First-principles data

formula	symmetry	functional	remark	volume per atom [A^3/atom]	measured
Mg3Al2Si3O12	Ia-3d	BEEF-vdW	-	9.7	volume = 9.36 Å³/atom (30 K, diffraction)
Th<sub>2</sub>S<sub>3</sub>	Pnma	BLYP	-	24.9	volume = 23.61 Å³/atom (diffraction)
Ag2Nb(S2)(P2S6)	Pnma	vdW-DF-cx	-	20.7	volume = 20.92 Å³/atom (diffraction)
cadmium thiogallate (Ga<sub>2</sub>CdS<sub>4</sub>)	-	r²SCAN+rVV10	-	22.4	volume = 22.37 Å³/atom (diffraction)
h-InTbO<sub>3</sub>	-	GGA-PBE	-	14.5	volume = 14.14 Å³/atom (273 K, diffraction)
α-TeO<sub>2</sub>	-	B3LYP	-	16.4	volume = 14.66 Å³/atom (diffraction)
SnHf<sub>2</sub>C MAX phase	P6<sub>3</sub>/mmc	BLYP	-	18.3	-
orthorhombic FeHoO<sub>3</sub>	-	r²SCAN+U	-	11.1	volume = 11.22 Å³/atom (diffraction)
Eu<sub>2</sub>O<sub>6</sub>S	C2/c	LAK	-	12.8	volume = 12.36 Å³/atom (diffraction)
tetragonal CsAuCl3 perovskite	I4/mmm	B3LYP	-	35.4	volume = 30.49 Å³/atom (diffraction)
tetragonal WSi2	I4/mmm	r²SCANh	-	13.3	volume = 13.48 Å³/atom (diffraction)
CaO	-	PBEsol, at 300 K with vibrations, on the crystal relaxed again in that	-	13.8	volume = 13.95 Å³/atom (298 K, diffraction)
Heusler AlHfPd<sub>2</sub>	Fm-3m	optB86b-vdW	-	16.3	-
NiPS<sub>3</sub>	C2/m	RPBE	it relaxed far from the starting structure	24.8	-
Ca4GdO(BO3)3	Cm	revPBE+D3	-	12.6	volume = 12.49 Å³/atom (diffraction)
tetragonal zircon VBiO<sub>4</sub>	-	vdW-DF3-opt2	-	14.4	volume = 14.63 Å³/atom (diffraction)